DFT results

With r2SCAN with a full core hole, we obtain for an O atom (neighbours In at 2.11 Å (which has 6 O), In at 2.12 Å (6 O), In at 2.14 Å (5 O), In at 2.32 Å (6 O); 3.54 Å from the defect) at an O vacancy (charge +2; the missing O was bonded to 3 In; nearest metals In at 1.9 Å, In at 2.2 Å, In at 2.6 Å, In at 3.5 Å and In at 3.7 Å) in amorphous indium gallium zinc oxide with an atomic ratio of In:Ga:Zn = 10:1:1 (convolved with a 1 eV broadening function, energies calibrated on the observed peak of ZnO) (remark: not checked against measurements; a learned potential made the glass; the structure isn't a minimum in HSE06; includes a lasting rearrangement of the glass) a peak absorption cross section at the oxygen K edge (1st peak out of 2) of 1.21 Mb and an oxygen K-edge photoabsorption cross section at peak 2 of 2 of 0.93 Mb.
Calculations on a C atom (bonded to O and Ru, and to 2 Mo of the surface) of intact adsorbed tricarbonyl(2,3-dimethylbutadiene)ruthenium on Mo(110) surface with a 1/2 ML (2×1) oxygen overlayer in threefold sites (at a coverage of 0.89/nm²) with r2SCAN on r2SCAN+rVV10 geometries (remark: at best metastable, as a reacted form is lower) yield a Q_Bader of C (ground state) of 0.32 e, a QTAIM charge of C in the presence of the core hole, including the hole's charge of -0.35 e and a change in adsorbate Bader electron population from the ground state to the core-hole state (overestimates electron transfer) of 1.05.
With r2SCAN+rVV10, we obtain for the reaction Hf(NMe2)4 → Hf(NMe2)3* + NMe2* (Hf(NMe2)4 = tetrakis(dimethylamido)hafnium) at a full inhibitor layer of C6H6 (bound by C6H6 → C6H6*; 2.5 per nm²) on bare Ru(0001) (1.57 nm² cell) (remark: not checked against measurements; from a constrained structure, not a true saddle; includes a rearrangement of the surface; the inhibitors move aside, over an unknown barrier) an E_TS relative to the separated reactants of 0.92 eV, a reaction barrier from the adsorbed state of 1.77 eV and an increase in TS energy caused by the inhibitor, relative to the uninhibited surface, each at its best site of 4.11 eV.
With ωB97M-V//PBE0-D3(BJ), we obtain for the gas-phase reaction Ta(NtBu)H(NEtMe)2 → Ta(NtBu)(NEtMe) + HNEtMe (remark: not checked against measurements; the saddle lies below the separated products) a ΔH^‡(298 K), single step of 246.4 kJ/mol, a Gibbs activation energy of the one-step reaction at 298 K and 1 bar of 250 kJ/mol, a Gibbs activation energy of the one-step reaction at 500 K and 1 bar of 252 kJ/mol and a Gibbs activation energy of the one-step reaction at 700 K and 1 bar of 255 kJ/mol.
With HSE06-D3(BJ)//r2SCAN+rVV10, we obtain for the reaction Mo(C6H6)2 → Mo(C6H6)* + C6H6 on amorphous HfO2 with 6.7 OH per nm² (1.19 nm² cell) (remark: not checked against measurements; a structure isn't fully relaxed; its electronic state is in doubt; one patch of a glass that a learned potential made) an overall energy change of reaction from isolated reactants to isolated products of 0.68 eV.
With r2SCAN+rVV10, we obtain for the band of the antisymmetric N-H stretch of weakly hydrogen-bonded NH2 bonded to Si (2 modes per cell) at the reacting site before the step N-H* + SiMe2(NMe2)2 → N-SiMe(NMe2)2* + CH4 on β-Si₃N₄(0001) surface terminated with 6.0 NH₂ and 6.0 NH per nm² (cell area 1.5 nm²) (remark: such values missed their lab check in r2SCAN+rVV10; rough for a hydrogen-bonded group) a 0→1 transition wavenumber (Morse oscillator estimate) of 3442 1/cm.
Calculations on the (2 2 -1) surface of MoSi₂ (C11b structure, unreconstructed, vicinal to (110), third lowest-energy edge termination in PBEsol at midway chemical potentials, whose least coordinated atom is Mo with 5 neighbours, with 1 fewer Si atom per period than the crystal and its terraces would have) with LDA on rescaled PBEsol geometries (remark: not checked against measurements) yield a work function of 4.16 eV.
With DFT-r2SCAN, we obtain for L10 PtZn in P4/mmm an a-axis lattice constant of 2.853 angstrom and a c-axis lattice parameter of 3.475 angstrom. Measurements on it find a = 2.864, c = 3.51 Å (diffraction).
Calculations on a C atom (in C4F6, which has no bond to the surface; bonded to 2 F and 2 C; one of 2 alike) of reacted octafluorocyclobutane (split into C4F6 (with no bond to the surface) and 2 × F (on Si)) on bare (010) surface of NiSi (space group Pnma, b < a and b < c) (at a coverage of 0.89/nm²) with RPBE ΔSCF on r2SCAN+rVV10 geometries (remark: not checked against measurements; the thin slab distorts; the surface is metastable, as it has a lower form; other products may be lower; a charge-transfer final state, so the main line may lie higher) yield a core-level C 1s binding-energy shift (relative to C bonded to 2 F and 2 C in gaseous C4F8, after adding the adsorbate-free surface's work function) of -1.95 eV.
With DFT-r2SCAN, we obtain for a Zn atom (bonded to 4 O; 3.10 Å from the defect) at an O vacancy holding one H (charge +1; as H on metal; the missing O was bonded to 2 Ga and 2 Zn; nearest metals Zn at 1.8 Å, Zn at 2.0 Å, Ga at 2.5 Å, Zn at 3.0 Å and Ga at 3.0 Å) in amorphous gallium zinc oxide with an atomic Ga:Zn ratio of 1:1 (remark: such values missed their lab check; a learned potential made the glass) an electric quadrupole interaction constant C_Q(⁶⁷Zn) of -22.1 MHz and an electric field gradient asymmetry parameter of 0.73.
With RPBE//r2SCAN+rVV10, we obtain for the reaction Mo(NMe2)4 → Mo(NMe2)3* + NMe2* (Mo(NMe2)4 = tetrakis(dimethylamido)molybdenum) on bare TiN(100) (1.16 nm² cell) (remark: not checked against measurements) a reaction energy to the adsorbed products, relative to the separated reactants of 0.61 eV.
With DFT-r2SCAN, we obtain for interstitial H in zinc-blende ZnSe in F-43m (charge +1, C3v symmetry, local vibrational mode: the 2nd highest of 2, a bend or wag of H across its bond to Se, 2-fold degenerate) a fraction of the mode's kinetic energy localized on the defect's H atom of 0.89 and a kinetic energy distribution (KED) fraction for one selenium atom 1.47 Å from the defect's hydrogen of 0.04.
Calculations on the gas-phase transition structure for abstraction by H from MoO₂F₂, forming MoO₂F and HF (reaction path with spin multiplicity 2) with ωB97X-D3(BJ) yield a breaking Mo–F bond length of 2.04 angstrom, a Mo–F Mayer BO (bond being broken) of 0.47, an interatomic distance R(H-F) of the incipient bond of 1.38 angstrom and a MBO(H···F) for the bond being formed of 0.30.
Calculations on a substitutional Cu impurity at the Be site in wurtzite BeO with r2SCAN with HSE06 band edges (remark: a charge may not be stable; this method missed its lab check) yield a lowest stable defect charge state of -3 e.
Calculations on the reaction PH2(tBu) → C4H10P* + H* (by P-H scission, with the H going to the surface's O, opening one of the surface's Si-O bonds; PH2(tBu) = (tert-butyl)phosphine) on amorphous SiO₂ after drying, with exposed, strained Si and a free OH coverage of 1.4 per nm² (1.45 nm² supercell) with rev-vdW-DF2//r2SCAN+rVV10 (remark: r2SCAN+rVV10 missed its lab check on barriers; one patch of a glass that a learned potential made; the slab has a lower form) yield a reaction barrier from the adsorbed state of 0.91 eV and an E_TS relative to the separated reactants of -0.27 eV.
Calculations on an In atom (with a share of the trapped electrons; neighbours O at 2.11, 2.18, 2.19 and 2.39 Å; nearest metal In at 2.72 Å; 3.56 Å from the defect) at interstitial H (charge -1; as a hydroxyl; nearest metals Ga at 2.4 Å, Zn at 2.6 Å, In at 2.8 Å, Zn at 3.3 Å and Zn at 3.4 Å) in low-density a-InGaZnO₄ (ρ = 4.75 g/cm³) with HSE06 ΔSCF on r2SCAN geometries (remark: not checked against measurements; a learned potential made the glass; metals trap two of the electrons, and in HSE06 such forms are almost never as stable as charge +1; includes a lasting rearrangement of the glass; without the cell's charged background, about 0.2 eV higher per unit of positive charge) yield an E_B(In 3d) − ⟨E_B(In 3d, defect-free film)⟩ of -0.60 eV.